Computed values

Ti2MoIrSi4 (space group No. 6), under biaxial strain of -4.5% in the (001) plane by PBE → atomic volume 14.1 Å3/atom
manganese gallium nitride (space group No. 221) by PBE → atomic volume 10.8 Å3/atom; vs observed: volume = 11.85 Å³/atom (diffraction)
CdHgSSe (space group No. 156), under biaxial strain of +2% in the (0001) plane by PBE → atomic volume 29.1 Å3/atom
NbVO5 (space group No. 8), pressurized to 16 GPa by PET-OMat-S (machine-learned potential) → atomic volume 12.4 Å3/atom